Compound  Symmetry  Case  Functional  Remark  Result  experimental value
AuAlC2O6  R-3  -  DFT (LDA)  -  density 5.739 g/cm³; mean distance to the nearest neighbour 1.462 Å; lattice constant a 4.632 Å; lattice constant c 16.07 Å; mean distance from the Au site to its 6 nearest neighbours 2.455 Å  -
trigonal Ag₃Cu₄Al₃  P3m1, trigonal  -  EAM (force field)  -  bulk modulus 111 GPa  -
cubic lithium fluoride (LiF)  F4̄3m, cubic  -  DFT (LDA)  -  volume 9.3 Å³ per atom  LiF (Fm-3m): volume = 8.17 Å³/atom (diffraction)
rhombohedral GaAlO₃  R3c, rhombohedral  -  DFT-PBEsol  doubtful: it includes the strain energy of another functional's geometry  energy relative to the R32 order -6.203 meV/atom  -
rhombohedral NaPd₄Sb₂  R3̄m, rhombohedral  -  SevenNet-0 (machine-learned potential)  -  lowest optical phonon at the zone centre (negative if imaginary) 44.98 cm⁻¹  -
orthorhombic ordered Hf₀.₅Zr₀.₂₅Ti₀.₂₅O₂  Cmmm, orthorhombic  +1.2% biaxial strain in the (010) plane  DFT-PBEsol  -  lattice constant a 6.818 Å; lattice constant b 6.704 Å; lattice constant c 6.379 Å; density 7.109 g/cm³; mean distance to the nearest neighbour 2.025 Å; shortest distance from Zr to its first shell of neighbours 2.066 Å  -
monoclinic MgCdZnO₃  Cm, monoclinic  -  DFT-PBEsol  doubtful  static dielectric constant 9.3  -
ordered Sb₂Se₁.₅Te₁.₅  -  nanosheet, +3% biaxial strain in its plane  HSE06@PBE  -  electron affinity 5.05 eV  -
ScInN2  R-3m  +2.4% biaxial strain in the (0001) plane  DFT-PBEsol  -  volume 12.3 Å³ per atom  -
orthorhombic ordered AgCl₀.₆I₀.₄  Immm, orthorhombic  +2% biaxial strain in the (001) plane  PET-OMat-S (machine-learned potential)  -  volume 25.2 Å³ per atom  -
rhombohedral PdCoOS  R3m, rhombohedral  +1% biaxial strain in the (11-20) plane  PET-MAD-S 1.6 (machine-learned potential)  -  energy relative to the unstrained cell 2.833 meV/atom; mean in-plane stress, positive in tension 3.523 GPa  -
rhombohedral MnB₂VO₆  R3̄, rhombohedral  -  DFT-PBEsol  -  volume 8.9 Å³ per atom  -
zinc-blende ZnO  -  -  MACE-MPA-0+D3(BJ) (machine-learned potential)  -  bulk modulus 138 GPa  ZnO (wurtzite, P63mc): bulk modulus = 143 GPa
trigonal barium hafnium sulfide (BaHfS₃)  P3m1, trigonal  -  DFT-PBE  -  hole mass (harmonic mean over directions) 0.859 m_e  -
cubic AgWO₃  Pm3̄m, cubic  -  DFT (r2SCAN)  -  density of states within about 0.2 eV of the Fermi level 0.223 states/eV per atom  -
Ag2CuAl  P4/mmm  at 8 GPa  DFT-PBEsol  -  lowest optical phonon at the zone centre (negative if imaginary) 110.7 cm⁻¹  -
Zr2S3Se  -  sheet  DFT (LDA)  -  ionization potential 6.88 eV  -
trigonal C₃Si  P3m1, trigonal  -  LAK  -  formation energy 0.44 eV per atom  -
hexagonal ordered AlSe₀.₅S₀.₅  P6̄m2, hexagonal  -  PBE+D3(BJ)  -  mean electron effective mass 0.68 electron masses  -
low quartz (silica)  -  +3% uniaxial strain along [0001]  DFT-PBEsol  -  mean electron effective mass 3.25 electron masses  SiO2 (amorphous): electron mass = 0.5 m_e (film, tunnelling effective mass, thermally grown thin oxide, Fowler-Nordheim tunnelling)
α-lead(II) oxide  -  -1.5% biaxial strain in the (001) plane, other dimensions held  HSE06@PBE  -  theoretical smallest direct gap 3.334 eV  unstrained PbO (P4/nmm): smallest direct gap = 2.84 eV (300 K, optical absorption)
monoclinic ZrPtS₄  P2/c, monoclinic  at 1 GPa  HSE06@PBE  -  theoretical smallest direct gap 1.409 eV  -
Na2TaNbO6  P4/m  -  MACE-MPA-0 (machine-learned potential)  -  lowest optical phonon at the zone centre (negative if imaginary) -130.8 cm⁻¹  -
tetragonal NiCuIn₄  I422, tetragonal  -  DFT-PBEsol  -  volume 18.5 Å³ per atom  -
alpha-AuO₂F₆  -  +4.5% biaxial strain in the (001) plane, other dimensions held  r2SCAN+D3(BJ)  -  mean distance to the nearest neighbour 1.753 Å; shortest distance from F to its first shell of neighbours 1.919 Å; longest distance from F to its first shell of neighbours 1.922 Å  -
orthorhombic WMnO₄  Cmmm, orthorhombic  -  DFT-PBEsol  -  net magnetic moment 0.71 μB per atom  -
Si2N2O  Cmc21  -1.2% uniaxial strain along [010]  PET-OMat-S (machine-learned potential)  -  volume 12.1 Å³ per atom  unstrained Si2N2O (Cmc21): volume = 11.76 Å³/atom (diffraction)
hexagonal MoRu  P6̄m2, hexagonal  -  DFT-PBE  -  volume 14.9 Å³ per atom  -
LiBiO3  R-3c  -  DFT-PBE  -  lowest optical phonon at the zone centre (negative if imaginary) -154.0 cm⁻¹  -
hexagonal ScCuSi  P6̄2m, hexagonal  -  DFT-PBEsol  -  volume 15.1 Å³ per atom  -
monoclinic aluminum niobate (AlNbO₄)  P2₁/c, monoclinic  at 6 GPa  PW91  -  volume 9.4 Å³ per atom  -
rhombohedral Co₂Cu₃  R3̄m, rhombohedral  -  DFT-PBEsol  -  density of states within about 0.2 eV of the Fermi level 0.914 states/eV per atom; spin polarisation near the Fermi level -62.63 %; largest spin moment on one atom 1.610 μB  -